DFT results

[PBEsol] TaNb3As2Sb2 (Cm, #8): mean distance from the Sb site to its 6 nearest neighbours = 2.753 Å
[PBE] Cu2Co3Ni3 (P4mm, #99): density of states within about 0.2 eV of the Fermi level = 1.193 states/eV per atom, spin polarisation near the Fermi level = -68.80 %, largest spin moment on one atom = 1.778 μB
[WC] SrLuAl4Ge4 (P2/m, #10), +0.8% (001) biaxial strain: theoretical band gap = 0.00 eV
[vdW-DF-cx] Fe2CoNi (Fm-3m, #225), under 6 GPa pressure: magnetic moment = 1.94 μB per atom
[PBE] Li2TaNbO6 (C2, #5), +0.5% uniaxial strain parallel to [010]: hole mass (harmonic mean over directions) = 1.566 m_e, energy relative to the unstrained cell = 0.076 meV/atom, uniaxial stress, positive in tension = 0.774 GPa
[PBE] GaAlNP (P3m1, #156), +1% (0001) biaxial strain: energy relative to the unstrained cell = 2.088 meV/atom, mean in-plane stress, positive in tension = 2.151 GPa
[AM05] γ-Si3N4 (Fd-3m): formation energy = -1.07 eV per atom; vs observed: formation enthalpy = -776 kJ/mol (powder, oxide melt drop solution calorimetry)
[r2SCAN+rVV10] ZrSSe (P6_3mc, #186), under 1 GPa pressure (remark: doubtful: the gap is so narrow that the bands may be crossed or inverted): theoretical band gap = 0.05 eV; vs observed: ZrSSe (P-3m1): band gap = 1.46 eV (single crystal, n-type, approximate)
[PBEsol] MnFePd3Ni3 (P-4m2), +2% biaxial strain in the (001) plane: magnetic moment = 1.22 μB per atom
[optB88-vdW] Ca2CdSnCl8 (P4mm): electron effective mass = 0.46 electron masses
[PBE] Ru7Ir3 (P3m1): volume = 14.0 Å³ per atom
[r2SCAN] FeCoMn2 (F-43m): magnetic moment = 3.03 μB per atom
[PBE] LaPdRuSn2 (I-4m2), -0.8% uniaxial strain along [001]: density of states within about 0.2 eV of the Fermi level = 0.775 states/eV per atom, energy relative to the unstrained cell = 0.399 meV/atom, uniaxial stress, positive in tension = -0.414 GPa
[PBEsol] ScAlN2 (R-3m): formation energy = -1.67 eV per atom
[PBE] Pt2GeSi (P4/mmm, #123), under 8 GPa pressure: density of states within about 0.2 eV of the Fermi level = 0.473 states/eV per atom, mean Fermi velocity = 6.965 10⁵ m/s
[r2SCAN+rVV10] Pb2SnI6 (P-3m1, #164): theoretical smallest direct gap = 2.265 eV
[PBE] TiO2 (P6222): static dielectric constant = 8.5; vs observed: TiO2 (phase not stated): static permittivity = 96 (ceramic)
[PBEsol] Ag2Cu3NiSn2 (Amm2, #38), -1% (001) biaxial strain: volume = 15.0 Å³ per atom
[r2SCAN] antifluorite Mg2C: volume = 13.2 Å³ per atom
[PBEsol] MgZnSi2N4 (Pc), -1.2% uniaxial strain along [010]: electron effective mass = 0.34 electron masses
[MACE-MPA-0+D3(BJ) (machine-learned potential)] CuTaO3 (R-3c, #167): bulk modulus = 216 GPa
[PBEsol] MgBi2TiO6 (R-3, #148), -1.5% (0001) biaxial strain: strain normal to the (0001) plane = 0.802 %
[PBE+D3] Al4PN3 (P-43m, #215) (remark: doubtful): Vickers hardness (empirical estimate) = 12.36 GPa, longitudinal speed of sound in a polycrystal = 9.383 km/s, transverse speed of sound in a polycrystal = 5.277 km/s, elastic Debye temperature = 747.7 K
[PBEsol] KLaTi2O6 (Amm2, #38), +2% uniaxial strain parallel to [100] (remark: doubtful): electron effective mass = 0.61 electron masses